{"compound": "C2GeMg2Mn5", "space_group": "P4/mbm, #127", "method": "DFT (PBE)", "largest local magnetic moment (spin contribution) [Bohr magnetons]": 1.740}
{"compound": "Cu2CdSiO4", "space_group": "P-3m1", "system": "on the lattice of Cu2ZnSiO4", "method": "DFT (PBE)", "net magnetization [μB/atom]": 0.04}
{"compound": "Al6C10Hf3Nb3", "space_group": "P-3m1, #164", "method": "DFT (PBEsol)", "formation energy [eV atom⁻¹]": -0.46}
{"compound": "cuprous oxide", "space_group": "Pn-3m, #224", "system": "+3% strain applied along the [111] axis", "experiment": "unstrained Cu2O (cuprite, Pn-3m): highest zone-centre phonon 605 cm⁻¹ (single crystal, infrared reflectance with Kramers-Kronig transformation)", "method": "DFT (PBEsol)", "remark": "without LO-TO splitting", "top zone-centre optical mode [1/cm]": 670}
{"compound": "CrHf2N3", "space_group": "P-3m1, #164", "method": "SevenNet-l3i5 (machine-learned potential)", "volume [Å³ per atom]": 10.6}
{"compound": "aluminum nitride", "space_group": "P63/mmc, #194", "experiment": "AlN (hexagonal, P63mc): formation enthalpy -318.6 kJ/mol", "method": "WC", "remark": "doubtful: it includes the strain energy of another functional's geometry", "formation energy [eV atom⁻¹]": -1.26}
{"compound": "Pt3S2Se6Ta", "space_group": "Pm, #6", "method": "PBE+D3(BJ)", "volume [Å³ per atom]": 20.3}
{"compound": "Ga2Al2GeO8", "space_group": "C2/m", "method": "MACE-MPA-0 (machine-learned potential)", "remark": "without LO-TO splitting", "top zone-centre optical mode [1/cm]": 812}